DFT results

silver aluminum selenide (AgAlSe2) (space group P-4m2) | r2SCAN | ΔEf: -0.71 eV atom⁻¹
hafnium titanium oxide (Hf3TiO8) (space group Immm), at the lattice parameters of Hf3SiO8 | PBEsol (remark: without LO-TO splitting) | maximum zone-center phonon frequency (no LO-TO splitting): 863 1/cm
LuAgSSe (space group R-3m), under biaxial strain of +3% in the (11-20) plane, other dimensions fixed | r2SCAN (remark: without LO-TO splitting) | maximum zone-center phonon frequency (no LO-TO splitting): 282 1/cm
Li2Ge (space group Cmcm) | r2SCAN (remark: without LO-TO splitting) | maximum zone-center phonon frequency (no LO-TO splitting): 409 1/cm
9R-BaRuO3 (space group R-3m), -3.6% strain along [11-20], no Poisson relaxation | r2SCAN+SOC (remark: doubtful: the average over energy may be far from the value at the Fermi level itself, and can even change the other way) | average DOS within approximately ±0.4 eV of the Fermi level: 0.564 states/eV per atom
Heusler TaCo2Al, (001) biaxial strain, ε = -2.25% | r2SCAN | density ρ: 10.66 g/cm³ | mean nearest-neighbor separation: 2.546 Å | shortest center-to-vertex distance in the Ta coordination polyhedron: 2.546 Å | first-shell Ta bond distance (max.): 2.546 Å | out-of-plane strain ε⊥ for the (001) orientation: 2.304 %
barium lead sulfide (BaPb3S4) (space group Cmmm), [010] axis strained uniaxially by +1.6% | PBEsol | average volume per atom: 27.5 Å3/atom
t-ZrO2, under 20 GPa | PBEsol | compression modulus: 289 GPa; vs expt.: ZrO2 (P21/c) at ambient pressure: bulk modulus = 187 GPa (single crystal, average of single-crystal elastic constants from Brillouin scattering)
Sn4PbGeSi2 (space group I-4) | HISS | average volume per atom: 29.3 Å3/atom
wurtzite CdSe (space group P63mc), +3.38% shear strain between [1-100] and [0001] | mBEEF | theoretical energy gap: 1.22 eV; vs expt.: unstrained CdSe (α, P63mc): band gap = 1.74 eV (298 K)
LiNaMoO4 (space group I-4) | LDA | effective mass of electrons: 5.21 m₀
Ti-Cu-Pd compound Ti2CuPd5 (space group I4/mmm) | HSE06 | average volume per atom: 14.7 Å3/atom
Ti-Cu-Ag compound TiCuAg (space group P6_3/mmc) | LDA (VWN) (remark: doubtful: it includes the strain energy of another functional's geometry) | TiCu2–TiAg2 mixing energy (P6/mmm endmembers as reference): 22.44 meV per atom
Ga4SbAs3 (space group Cm) | PBEsol | highest zone-center phonon frequency of the computed cell: 254.6 1/cm | GaAs–GaSb mixing energy (P63mc endmembers as reference): 25.61 meV per atom
Ir-Rh-Ga compound IrRh2Ga3 (space group P4/mmm) | BLYP | average volume per atom: 15.1 Å3/atom
NaLaGeO4 (space group P4/nmm) | r2SCAN | average volume per atom: 12.7 Å3/atom